With rVV10, we obtain for C10H8I2N2Pt (C2/c, No. 15) (1.5 GPa) a mean atomic volume of 12 Å³ per atom. In the lab, C10H8I2N2Pt (C2/c) at ambient pressure shows a volume of 13.24 Å³/atom (295 K, diffraction). Calculations on SnHgAg2S2Se2 (Fmm2, No. 42) with PBEsol yield a mean atomic volume of 26 Å³ per atom. With EAM (force field), we obtain for FeCo3Pt (P21/m) (at 12 GPa) a mean atomic volume of 11 Å³ per atom. With PBEsol, we obtain for Mn2Ga3 (P-3m1) (spins alternating (11-20) planes) a mean atomic volume of 15 Å³ per atom.